First-principles data

Crystal, Symmetry, Functional, Remark, Result, experiment
Ti₂Mo₂C₃N, Cmmm, r2SCAN, -, mean density of states in a window of roughly ±0.2 eV centred on EF 0.339 states/eV per atom, -
mercury telluride (HgTe), P4₂/mnm, SevenNet-0 (machine-learned potential), without LO-TO splitting, maximum zone-center phonon frequency (no LO-TO splitting) 127 cm-1, "HgTe (zinc blende, F-43m): highest zone-centre phonon = 116 cm⁻¹ (film, 1.5 K, resonant Raman scattering)"
NaLiCd₃O₄, Cm, PBEsol, -, volume per atom 14 Å3/atom, -
Ba₂SrLu₄O₉, R3, mBEEF, -, E_form -3.5 eV per atom, -